DFT results

SnPb5Se5Te (space group P2/m), at a pressure of 3 GPa by TASK => calculated minimum direct band gap 0.559 eV
C6H10N2O4 (space group Ibam) by r2SCAN+D4 => calculated minimum direct band gap 1.734 eV
Li2SnF6 (lithium hexafluorostannate) (space group P321), (10-10) biaxial strain, ε = +1% by PBEsol => calculated minimum direct band gap 5.416 eV
CO2 (carbon dioxide) (space group P42/mnm) by DSH => calculated minimum direct band gap 12.46 eV
InN (indium mononitride) (space group P42/mnm), (001) biaxial strain, ε = -1.5% by SCAN (remark: doubtful: the gap is so narrow that the bands may be crossed or inverted) => calculated minimum direct band gap 0.128 eV; vs measured: unstrained InN (P63mc): band gap 0.7 eV (photoluminescence)
hexagonal Li3Sb (space group P63/mmc), +3.6% biaxial strain in the (0001) plane by rSCAN => calculated minimum direct band gap 2.129 eV; vs measured: Li3Sb (Fm-3m): smallest direct gap 3.1 eV (film, optical)
In3GaAl2As6 (space group Cm) by vdW-DF-cx => calculated minimum direct band gap 0.306 eV
stannite Cu2ZnGeSe4 (space group I-42m), +0.75% biaxial strain in the (110) plane by HSE06 => calculated minimum direct band gap 0.826 eV, elastic strain energy 0.936 meV atom⁻¹, mean in-plane stress σ∥ (positive = tensile) 0.900 GPa; vs measured: unstrained Cu2ZnGeSe4 (I-4): band gap 1.38 eV (powder, diffuse reflectance)
SrCa3Po4 (space group Pm-3m), (110) biaxial strain, ε = +1.5% by HSE06 => calculated minimum direct band gap 2.124 eV, median energy of optical excitations 5.119 eV, elastic strain energy 4.292 meV atom⁻¹, mean in-plane stress σ∥ (positive = tensile) 0.880 GPa
Cu2SnTe3 (space group Imm2) by HSE06 (remark: doubtful) => calculated minimum direct band gap 0.294 eV
BaIn4O7 (space group Pmmn) by r²SCAN => calculated minimum direct band gap 2.103 eV
Ag3AsO3 (space group R3c), +0.75% biaxial strain in the (0001) plane by HSE06 => calculated minimum direct band gap 3.201 eV